{"formula": "antiperovskite ZnCNi3", "case": "+1% (001) biaxial strain", "xc": "GGA-PBE", "remark": "doubtful", "mean biaxial stress (tension positive) [GPa]": 3.637}
{"formula": "YMnCo", "sg": "Imma", "case": "-1% (001) biaxial strain", "xc": "GGA-PBEsol", "DOS within ~0.2 eV of EF [states/eV per atom]": 1.072, "spin polarization near EF [%]": -12.01, "largest local spin magnetic moment μ_spin [μ_B]": 2.108, "ΔE vs. the undeformed cell [meV/atom]": 1.403, "mean biaxial stress (tension positive) [GPa]": -1.419}
{"formula": "HfNbN2", "sg": "P4/mmm", "xc": "GGA-PBEsol", "E_f [eV per atom]": -1.58}
{"formula": "Ru (elemental ruthenium)", "case": "at p = 2.5 GPa", "xc": "GGA-PBE", "DOS within ~0.2 eV of EF [states/eV per atom]": 0.834, "Fermi-surface average of vF [10⁵ m/s]": 6.339}
{"formula": "In6Te3SeS2", "case": "2D slab", "xc": "HSE06@PBE", "remark": "doubtful", "electron affinity χ [eV]": 4.09}
{"formula": "Eu2HgAl", "sg": "Fm-3m", "xc": "PET-OMat-S (machine-learned potential)", "bulk modulus B0 [GPa]": 34}
{"formula": "Zr3Ag", "sg": "Pm-3m", "expt.": "Zr3Ag (P4/mmm): volume 20.78 Å³/atom (diffraction)", "xc": "PET-OMat-S (machine-learned potential)", "atomic volume [Å³/atom]": 21.5}
{"formula": "CdZnTe2", "sg": "P-4m2", "xc": "Stillinger-Weber (force field)", "atomic volume [Å³/atom]": 31.1}
{"formula": "YPd3N2I2", "sg": "Cc", "xc": "GGA-PBE", "cell parameter a [Å]": 11.10, "length of lattice vector b [Å]": 11.55, "c lattice constant [Å]": 5.927, "mass density [g cm⁻³]": 6.155, "average nearest-neighbour interatomic distance [Å]": 2.208, "β angle of the conventional unit cell [degrees]": 101.6}
{"formula": "Co (cobalt metal)", "sg": "Fm-3m", "expt.": "bulk modulus 187 GPa (fcc)", "xc": "GGA-PBE", "bulk modulus B0 [GPa]": 222}
{"formula": "Pb2ZrTiO6", "sg": "Pmm2", "case": "-1.5% biaxial strain in the (001) plane", "xc": "rev-vdW-DF2", "remark": "doubtful", "harmonic mean of the directional hole effective masses [m₀]": 0.516}
{"formula": "MnZn", "sg": "Pm-3m", "case": "lattice parameters set to AgZn values", "xc": "WC", "magnetic moment [μB per atom]": 1.74}